Calculated properties

Calculations on the (110) surface plane of Ba1 Sb2 Te4 [I-42d] with r²SCAN (remark: perhaps lowered by a distortion) yield a surface energy of 0.2 J/m2.

Calculations on La2Cu2O5 [Cc] with r²SCAN+U yield a shear modulus of 51 GPa and a Young's modulus of 137 GPa.

With r²SCAN, we obtain for Mg1 O4 Y2 [Imm2] a theoretical least direct gap of 4.52 eV.

Calculations on MnPdGe [Pnma] with r²SCAN (remark: not an altermagnet) yield a spin polarisation of a current along its best direction of 0.00 %, a largest altermagnetic splitting of 0.00 eV and a mean altermagnetic splitting of 0.000 eV.

With r²SCAN+rVV10, we obtain for Bi2 O7 W1 [Cm] a volume of 14 Å³/atom.

Calculations on B2 Fe1 Rh5 Ti2 [P4/mbm] with r²SCAN yield a largest atomic moment of 3.35 μB, a magnetisation of 0.35 T, a size of the spin polarisation at Fermi level of 50 % and a lead of parallel spins over the best other order of 13 meV per magnetic atom. In experiments on it, the saturation moment per atom is 0.23 μB (5 K, at 7 T).

With r²SCAN+rVV10, we obtain for Bi1 N1 Ni3 [P3] an energy of formation of 0.1 eV/atom.

With r²SCAN, we obtain for Al3 B8 [Fmmm] a density of 2.85 g/cm³, a cohesive energy of 5.49 eV/atom and a states at Fermi level of 0.176 per eV per atom.

Calculations on Cu3 O6 V2 [C2/m] with r²SCAN+U yield a theoretical band gap of 0.0 eV.

Calculations on the (061) surface plane of Sb2 Sn1 Zn2 [Cmcm] with r²SCAN+rVV10 yield a work function of 4.8 eV.

Calculations on Mo3 N5 Si1 Sn1 [P-3] (nonmagnetic calculation) with r²SCAN+rVV10 yield a volume of 12 Å³/atom.

Calculations on Mn3 Ti1 V1 Zr1 [P6_3mc] with r²SCAN yield a net moment of 0.6 μB/atom.

Calculations on Ir2 O7 Ti1 [P2_1/c] with r²SCAN+rVV10 yield an energy of formation of -1.6 eV/atom.

Calculations on Al3 C3 La1 [P6_3/mmc] with r²SCAN yield a density of 4.51 g/cm³, an energy above competing phases of 39 meV/atom, a cohesive energy of 5.63 eV/atom and a states at Fermi level of 0.06 per eV per atom.

Calculations on Ag2 Co1 S3 Zn1 [Cc] with HSE06+D3 yield a largest atomic moment of 2.45 μB, a magnetisation of 0.00 T and a lead of parallel spins over the best other order of -24 meV per magnetic atom.

Calculations on Ca6 Na1 Ni3 O12 [C2] with r²SCANh yield a theoretical band gap of 1.9 eV.

With r²SCAN+rVV10, we obtain for Co2BPSe6 [P-31m] a density of 5.93 g/cm³, an energy above competing phases of 123 meV/atom, a cohesive energy of 3.80 eV/atom and a states at Fermi level of 0.10 per eV per atom.

Calculations on Ca1 Li1 Si2 [Pnma] with r²SCAN+rVV10 yield a volume of 20 Å³/atom. As measured, it has a volume of 20.26 Å³/atom (diffraction).

Calculations on Co1 Ni1 Pd2 [Fm-3m] with r²SCAN yield a net moment of 0.9 μB/atom.

With r²SCAN, we obtain for SiO2 [I4/mcm] a volume of 13 Å³/atom. As measured, SiO2 (P3221) has a volume of 12.56 Å³/atom (298 K, diffraction).

Calculations on the (0001) surface plane of wurtzite MnO with r²SCAN+U (remark: may be polar) yield a surface energy of 1.4 J/m2.

Calculations on YZr5O9Se2F [Pmm2] with r²SCAN yield a net moment of 0.0 μB/atom.

Calculations on Cs2Na2Tc2O3(PO4)2 [P63/m] with HSE yield a volume of 16 Å³/atom.

Calculations on Fe1 S4 Y2 [Pbam] with r²SCAN+rVV10 yield a volume of 21 Å³/atom.